Ga2PAs [P3m1] by DFT (r2SCAN) → hole mass (harmonic mean over directions) 0.202 m_e
TlCu2TaS4 [Ama2, orthorhombic], +1.2% equibiaxial strain in (001) by DFT-PBEsol (remark: doubtful) → hole mass (harmonic mean over directions) 1.108 m_e
Cu2ScAlO4 [C2/m, monoclinic], uniaxial strain ∥ [010]: -1% by DFT-PBE (remark: doubtful) → hole mass (harmonic mean over directions) 1.227 m_e
ordered PbZr0.5Hf0.5O3 [P4mm, tetragonal] by DFT (LDA) → hole mass (harmonic mean over directions) 0.600 m_e
ordered CsGeCl1.5Br1.5 [Cm, monoclinic], under 2 GPa pressure by DFT-PBE → hole mass (harmonic mean over directions) 0.070 m_e
Li4AgF5 [C2/m, monoclinic], +1.5% equibiaxial strain in (001) by DFT-PBE (remark: doubtful) → hole mass (harmonic mean over directions) 8.486 m_e
Th2CeO6 [Immm, orthorhombic], uniaxial strain ∥ [001]: -1.6% by DFT-PBEsol (remark: doubtful) → hole mass (harmonic mean over directions) 1.205 m_e
C [Fd-3m, cubic], -1% equibiaxial strain in (001) by LDA (VWN) → hole mass (harmonic mean over directions) 0.343 m_e; vs experimental value: unstrained C (diamond, Fd-3m): hole mass = 1.1 m_e (300 K)
B3P2N [Cmc21] by DFT-PBEsol → hole mass (harmonic mean over directions) 0.341 m_e, shear modulus (Hill average) 183.3 GPa, Young's modulus (Hill average) 423.2 GPa, Poisson's ratio (Hill average) 0.154, Vickers hardness (empirical estimate) 27.68 GPa
ordered W0.5Mo0.5O3 [P4cc, tetragonal] by DFT-PBE (remark: doubtful) → hole mass (harmonic mean over directions) 1.334 m_e
AlBN2 [Cm, monoclinic], under 12 GPa pressure by DFT (LDA) (remark: doubtful) → hole mass (harmonic mean over directions) 0.999 m_e
HfZrGe2O8 [I-4], -1.5% uniaxial strain along [110] by DFT-PBE (remark: doubtful) → hole mass (harmonic mean over directions) 1.458 m_e
BaTiO3 [Pm-3m], on the lattice of PbTiO3 by mBJ (remark: doubtful) → hole mass (harmonic mean over directions) 1.311 m_e
ordered Sc0.25In0.25Al0.5N [P4/mmm, tetragonal] by DFT-PBE (remark: doubtful) → hole mass (harmonic mean over directions) 0.481 m_e
cubic KCdF3, under 3 GPa pressure by DFT (LDA) (remark: doubtful) → hole mass (harmonic mean over directions) 0.900 m_e
3R-MoS2 [R3m, rhombohedral] by DFT (LDA) → hole mass (harmonic mean over directions) 0.676 m_e; vs experimental value: MoS2 (2H, P63/mmc): hole mass = 0.8 m_e (in the basal plane, 20 K, ARPES)